Simulation summary

formula & space group & theory & remark & volume [Å³ per atom] & experimental value \\
\hline
Pb6S3SeTe2 & C2 & PET-OMAD-S (machine-learned potential) & - & 28.8 & - \\
niobium molybdenum silicide NbMoSi & Pnma & DFT (r2SCAN) & - & 15.5 & - \\
Ti3Fe2Al intermetallic & P4/mmm & DFT (PBEsol) & - & 13.6 & - \\
ordered Mg0.5Zn1.5GaPN4 & P1 & DFT (PBEsol) & - & 10.7 & - \\
AuCrTe2 & R-3m & DFT (PBEsol) & - & 26.9 & - \\
lithium rhodium sulfide LiRhS2 & P-3m1 & PET-OMat-S (machine-learned potential) & - & 15.9 & - \\
strontium iron selenide SrFe2Se4 & I4/m & DFT (PBEsol) & - & 21.2 & - \\
zinc-blende magnesium sulfide & - & DFT (PBEsol) & - & 22.5 & MgS (Fm-3m): volume = 17.61 Å³/atom (diffraction) \\
AgCu8 intermetallic & R-3 & PET-MAD-S 1.6 (machine-learned potential) & - & 12.2 & - \\
WRu2Zn intermetallic & Fm-3m & PET-OMat-S (machine-learned potential) & - & 14.4 & - \\
nickel selenide & P4_2/mnm & DFT (r2SCAN) & - & 18.8 & NiSe (P63/mmc): volume = 15.51 Å³/atom (diffraction) \\
ordered K0.5Li0.5NbO3 & R3 & SevenNet-0+D3(BJ) (machine-learned potential) & - & 12.6 & - \\
calcium lanthanum platinum silicide Ca3LaPt2Si2 & Pm & PET-OMAD-S (machine-learned potential) & - & 24.0 & - \\
Ba3MgAg2 intermetallic & P4/mmm & DFT (PBEsol) & - & 34.4 & - \\
barium copper oxide Ba2Cu2O3 & P-1 & DFT (PBEsol) & - & 20.5 & - \\
ordered Cd0.25Zn0.75Se0.125S0.125Te0.75 & Cm & Stillinger-Weber (force field) & - & 27.8 & - \\
nickel aluminum germanide NiAlGe & F-43m & r²SCAN+rVV10 & - & 14.5 & - \\
La2AgCu intermetallic & P4/mmm & DFT (r2SCAN) & - & 25.9 & - \\
ordered CaBiO2I0.25Cl0.75 & Cm & DFT (PBEsol) & - & 19.3 & - \\
palladium zirconium antimonide PdZrSb2 & P4/nmm & PET-OMAD-S (machine-learned potential) & - & 20.5 & - \\
AsB3InSb3 & Pmm2 & MACE-MPA-0 (machine-learned potential) & doubtful: it relaxed to a cell whose proportions differ from the given one's by over 8% & 20.7 & - \\
At6Rb2Te & I4/m & PET-MAD-S 1.6+D3(BJ) (machine-learned potential) & - & 47.6 & - \\
magnesium cobalt copper oxide Mg2CoCu3O6 & Pm & DFT (r2SCAN) & - & 9.8 & - \\
GaAlAsSb & Pmm2 & r²SCAN+D3(BJ)-ATM & - & 25.5 & - \\